Computed values

Compound  Space group  System  experimental value  Theory  Result
Bi1 Si31  I4̄3m, #217  -  -  HSE06  cell volume per atom 20.5 A^3/atom
Cd1 Ir2 Y2(011) slab  Immm, #71  -  -  r2SCAN  surface energy 1.42 J m-2
B2 Os1 W2(100) slab  Pnnm, #58  -  -  r²SCAN+rVV10  surface energy 3.58 J m-2
orthorhombic OsB2  Pmmn  -  volume = 9.14 Å³/atom (diffraction)  r²SCAN+rVV10  cell volume per atom 9.1 A^3/atom
β-V2O5  P21/m  interstitial Al  -  the study of a defect in HSE06 (on r²SCAN+rVV10's structures)  depth of the deepest CTL from the closest band edge (HSE06 hybrid functional) 0.76 eV
Al1 N1  -  -  Al1 N1 (F-43m): highest zone-centre phonon = 646 cm⁻¹ (film, infrared spectroscopic ellipsometry)  r²SCAN, harmonic  softest optical mode frequency at the Γ point (r2SCAN, negative for an unstable mode) 250 cm⁻¹; r2SCAN maximum zone-center phonon frequency without the nonanalytic correction 740 cm⁻¹; lowest cell-doubling phonon frequency (r2SCAN, negative if imaginary) 181 cm⁻¹; r²SCAN minimum phonon frequency (negative if imaginary, otherwise set to 0) 0 cm⁻¹; ω_max (r2SCAN) 924 cm⁻¹; mean phonon wavenumber at the r²SCAN level 532 cm⁻¹
Cd1 Se4 Zn3  P4̄3m, #215  -  Cd1 Se4 Zn3 (alloy, F-43m): band gap = 2.46 eV (film, 15 K, photoluminescence)  r2SCAN  calculated lowest direct bandgap 1.56 eV
D022 TiAl3  I4/mmm  (101) surface  -  r²SCAN+rVV10  workfunction 4.43 eV
Ba2 Cl1 Cu1 O2  R3̄m, #166  -  -  r²SCAN+rVV10  E_f -2.38 eV/atom
In1 Li2 Rh1(110) slab  F4̄3m, #216  -  -  r²SCAN+rVV10  workfunction 3.88 eV
Cu2 Hf1 Zn1  Fm3̄m, #225  -  -  r²SCAN+rVV10  cell volume per atom 14.1 A^3/atom
Au2 Sc2 Sn1  P4/mbm, #127  -  -  r2SCAN  E_f -0.81 eV/atom
Li1 Sn3(112) slab  I4/mmm, #139  -  -  r²SCAN+rVV10  surface energy 0.47 J m-2
Mg2 Si2 Y1(111) slab  P4/mmm, #123  -  -  r2SCAN  workfunction 3.84 eV
zinc-blende GaBi  F4̄3m, #216  -  -  r2SCAN  G 24.4 GPa; Young's modulus E 61.4 GPa
Ge1 Si31(100) slab  I4̄3m, #217  -  -  r2SCAN  surface energy 1.59 J m-2